Sc4CSe3 (Cmmm, no. 65) by r²SCAN -> lattice constant a 7.583 Å, lattice constant b 10.62 Å, lattice constant c 3.666 Å, density 4.822 g/cm³, mean distance to the nearest neighbour 2.493 Å
CuAlSTe (I212121, no. 24) by r²SCAN -> lattice constant a 5.676 Å, lattice constant b 5.692 Å, lattice constant c 11.19 Å, density 4.597 g/cm³, mean distance to the nearest neighbour 2.387 Å
YScAl2O6 (R-3, no. 148) by r²SCAN -> lattice constant a 5.214 Å, lattice constant c 14.94 Å, density 4.020 g/cm³, mean distance to the nearest neighbour 1.924 Å
Pt3Cu2 (R-3m), at 16 GPa by r²SCAN -> lattice constant a 2.669 Å, lattice constant c 31.98 Å, density 17.99 g/cm³, mean distance to the nearest neighbour 2.577 Å, shortest distance from Cu to its first shell of neighbours 2.575 Å, longest distance from Cu to its first shell of neighbours 2.669 Å
PNO (Cc) by HSE -> lattice constant a 6.615 Å, lattice constant b 6.623 Å, lattice constant c 4.638 Å, density 2.643 g/cm³, mean distance to the nearest neighbour 1.569 Å, β of the conventional cell 131.1 °
Al3Ga2PAs4 (Imm2, no. 44), at 0.5 GPa by HSE -> lattice constant a 3.979 Å, lattice constant b 3.980 Å, lattice constant c 28.13 Å, density 4.107 g/cm³, mean distance to the nearest neighbour 2.431 Å, shortest distance from P to its first shell of neighbours 2.389 Å
Hf2Mn3Ga (R-3m, no. 166) by r²SCAN -> lattice constant a 4.878 Å, lattice constant c 12.50 Å, density 11.44 g/cm³, mean distance to the nearest neighbour 2.590 Å, shortest distance from Hf to its first shell of neighbours 2.856 Å, longest distance from Hf to its first shell of neighbours 3.059 Å
Pt3CuAl2 (P3m1, no. 156), +1.2% biaxial strain in the (0001) plane by r²SCAN -> lattice constant a 2.867 Å, lattice constant c 12.54 Å, density 13.07 g/cm³, mean distance to the nearest neighbour 2.550 Å, shortest distance from Cu to its first shell of neighbours 2.610 Å, longest distance from Cu to its first shell of neighbours 2.867 Å
ZrPd3Au2 (Cmmm, no. 65), -2% biaxial strain in the (001) plane by r²SCAN -> lattice constant a 4.004 Å, lattice constant b 12.13 Å, lattice constant c 4.019 Å, density 13.68 g/cm³, mean distance to the nearest neighbour 2.825 Å, shortest distance from Pd to its first shell of neighbours 2.823 Å
In2GeTe (I-42d, no. 122) by r²SCAN -> lattice constant a 6.394 Å, lattice constant c 12.81 Å, density 5.449 g/cm³, mean distance to the nearest neighbour 2.699 Å, shortest distance from In to its first shell of neighbours 2.618 Å, longest distance from In to its first shell of neighbours 2.943 Å
wurtzite-derived Zn3MoN4, -1% biaxial strain in the (001) plane by r²SCAN -> lattice constant a 6.434 Å, lattice constant b 5.566 Å, lattice constant c 5.337 Å, density 6.048 g/cm³, mean distance to the nearest neighbour 1.916 Å, shortest distance from Mo to its first shell of neighbours 1.852 Å [observed: Zn3MoN4 (Pmn21): a = 6.549, b = 5.673, c = 5.311 Å (295 K, diffraction, on the paper's own axes)]
InSe (C2/m, no. 12), +1.5% biaxial strain in the (100) plane by HSE06+D3 -> lattice constant a 11.46 Å, lattice constant b 4.134 Å, lattice constant c 5.190 Å, density 5.541 g/cm³, mean distance to the nearest neighbour 2.671 Å, shortest distance from In to its first shell of neighbours 2.671 Å [observed: unstrained InSe (phase not stated): density = 5.55 g/cm³]
Ca2MgAu (Cmmm, no. 65) by GGA-PBEsol -> lattice constant a 5.130 Å, lattice constant b 5.136 Å, lattice constant c 7.984 Å, density 4.759 g/cm³, mean distance to the nearest neighbour 3.168 Å, mean distance from Au to its 8 nearest neighbours 3.079 Å
TaNbO2Br4I2 (Cm, no. 8), +1.6% uniaxial strain along [001] by r2SCAN+D3(BJ) -> lattice constant a 14.09 Å, lattice constant b 3.833 Å, lattice constant c 12.28 Å, density 5.162 g/cm³, mean distance to the nearest neighbour 2.328 Å, shortest distance from Br to its first shell of neighbours 2.436 Å
Hf4Fe (I4/m, no. 87), at 6 GPa by GGA-PBEsol -> lattice constant a 7.555 Å, lattice constant c 3.150 Å, density 14.22 g/cm³, mean distance to the nearest neighbour 2.668 Å, mean distance from the Hf site to its 12 nearest neighbours 2.986 Å
Cs2SnBrI3 (Immm, no. 71) by r²SCAN -> lattice constant a 5.827 Å, lattice constant b 6.145 Å, lattice constant c 19.44 Å, density 4.032 g/cm³, mean distance to the nearest neighbour 3.281 Å
MoRu3Si2 (P4/mmm, no. 123) by r²SCAN -> lattice constant a 2.872 Å, lattice constant c 9.498 Å, density 9.654 g/cm³, mean distance to the nearest neighbour 2.520 Å
ordered Ba0.5Ca0.5F (R-3m, no. 166) by r²SCAN -> lattice constant a 4.383 Å, lattice constant c 18.97 Å, density 3.400 g/cm³, mean distance to the nearest neighbour 2.366 Å
Na3Tl2Br5 (C2/m) by r²SCAN -> lattice constant a 15.68 Å, lattice constant b 4.368 Å, lattice constant c 11.21 Å, density 4.667 g/cm³, mean distance to the nearest neighbour 2.975 Å, β of the conventional cell 125.6 °
ordered Sn0.6Ge0.4 (Imm2, no. 44), at 2 GPa by r²SCAN -> lattice constant a 4.344 Å, lattice constant b 4.343 Å, lattice constant c 30.80 Å, density 5.731 g/cm³, mean distance to the nearest neighbour 2.628 Å, shortest distance from Sn to its first shell of neighbours 2.634 Å
PtNi2Si2 (P4/mbm, no. 127) by r²SCAN -> lattice constant a 6.461 Å, lattice constant c 2.895 Å, density 10.13 g/cm³, mean distance to the nearest neighbour 2.374 Å
RbIn2TlSe4 (P-6m2, no. 187) by r²SCAN -> lattice constant a 4.069 Å, lattice constant c 15.63 Å, density 6.191 g/cm³, mean distance to the nearest neighbour 2.933 Å, shortest distance from Se to its first shell of neighbours 2.791 Å, longest distance from Se to its first shell of neighbours 2.795 Å
ZrAg5 (P4/mmm, no. 123) by r²SCAN (remark: doubtful: the k-mesh, or the interpolation on it, may be too coarse) -> lattice constant a 2.966 Å, lattice constant c 12.33 Å
ScAg3As2O8 (C2/m), +3% uniaxial strain along [010] by r²SCAN -> lattice constant a 9.011 Å, lattice constant b 5.907 Å, lattice constant c 7.151 Å, density 5.660 g/cm³, mean distance to the nearest neighbour 1.834 Å, shortest distance from Sc to its first shell of neighbours 2.090 Å